Simulation summary

compound; symmetry; system; theory; remark; result; experimental value
SrPtGe₃ (strontium platinum germanide); I4mm; +1.2% uniaxial strain parallel to [001]; r2SCAN; -; average transverse strain -0.436 %; -
Sc₂SnP (scandium tin phosphide); R3̄m; -; HSE06; -; θD^el 370.9 K; -
Ti₂NbMo₃N₆ (titanium niobium molybdenum nitride); R3; -; PBEsol; -; ΔHf -1.10 eV/atom; -
Hf₅Cu intermetallic; P4/mmm; -; HSE06; -; average volume per atom 21.0 Å^3/atom; -
La₂B₂O₄SeS; Cm; -; r2SCAN; without LO-TO splitting; maximum zone-center phonon frequency (no LO-TO splitting) 1476 cm-1; -
GaInNAs; P3m1; -; WC; -; theoretical bandgap energy 0.00 eV; -
WPt₂ intermetallic; Cmcm; -; LDA; -; ΔHf -0.37 eV/atom; -
2H-WSe₂; P6₃/mmc; -1.5% uniaxial strain parallel to [112̄0]; r2SCAN+D3(BJ); -; "wavenumber of the lowest-lying optical phonon at the Brillouin zone centre (negative if imaginary) 22.54 cm-1; lattice thermal conductivity at room temperature, averaged over x, y and z 40.59 W/(m K); in-plane (⊥ c) lattice thermal conductivity at room temperature 59.61 W/(m K); κL,c(300 K) 2.553 W/(m K); orientation-averaged phonon thermal conductivity at room temperature for isotopically pure material 43.97 W/(m K)"; unstrained WSe2 (P63/mmc): thermal conductivity = 40 W/(m K) (in the basal plane, 295 K, time-domain thermoreflectance), thermal conductivity = 2.2 W/(m K) (along c, 295 K, time-domain thermoreflectance)
Cu₂LuLaO₂Te₂; P4mm; -; r2SCAN; -; wavenumber of the lowest-lying optical phonon at the Brillouin zone centre (negative if imaginary) 36.62 cm-1; -
Ca₂SnSb₂ (calcium tin antimonide); Immm; -; r2SCAN+SOC; -; ΔHf -0.78 eV/atom; -
InAlAsBi; Pmmn; -; PBEsol; without LO-TO splitting; maximum zone-center phonon frequency (no LO-TO splitting) 258 cm-1; -
ordered HgS₀.₂₅Se₀.₇₅; Cm; -; PBEsol; -; average volume per atom 27.9 Å^3/atom; -